Computed values

HSE predicts that the (010) face of Sc2InN3 (C2/c, monoclinic) (9.6-Å-thick slab) has a calculated band gap of 1.45 eV.
r²SCAN gives the (100) face of TaNb8 (I4/mmm, tetragonal) (14.7-Å-thick slab) a calculated band gap of 0.00 eV.
HSE06+D3 gives SnSi3As4S4 (P1, triclinic) a calculated band gap of 1.92 eV.
r²SCAN gives the (10-10) face of CaMgIn (P-62m, hexagonal) (20.7-Å-thick slab) a calculated band gap of 0.00 eV.
r²SCAN predicts that the (001) face of ZrCuSi (Pnma, orthorhombic) (14.4-Å-thick slab) has a calculated band gap of 0.00 eV.
r2SCAN+D3(BJ) predicts that NbSe5 (Cmcm, orthorhombic) has a calculated band gap of 0.00 eV.
HSE03 gives the (010) surface of Cd4ZnS3Se2 (Cm) (8.2 Å film) a calculated band gap of 2.41 eV.
GGA-PBEsol gives V5RuFe4 (P4/mmm, tetragonal) a calculated band gap of 0.00 eV.
HSE predicts that the (110) face of ScZrZn2 (Fm-3m, cubic) (7.0-Å-thick slab) has a calculated band gap of 0.00 eV.
EV93 predicts that the (101) face of Pd3ZnIn2 (P4/mmm, tetragonal) (12.0-Å-thick slab) has a calculated band gap of 0.00 eV.
LDA predicts that MnFeHfSi2 (I-4m2, tetragonal) has a calculated band gap of 0.00 eV.
r2SCAN+D3(BJ) gives a sheet of HfZrTi2S8 (C2/m) (2 layers) a calculated band gap of 0.69 eV.
r²SCAN predicts that the (101) surface of Ti2Co2Pd (P4/mbm) (6.6 Å film) has a calculated band gap of 0.00 eV.
PBEsol+DMFT gives GdNi4As2 (P42/mnm) (remark: 4f levels left out) a calculated band gap of 0.00 eV.
HSE gives SrZnO2 (P3121) a calculated band gap of 3.86 eV. As measured, SrZnO2 (Pnma) has a band gap of 3.95 eV (nanostructure, optical absorption edge).
HISS predicts that the (010) surface of In4AlN5 (Cm) (5.1 Å film) has a calculated band gap of 1.90 eV.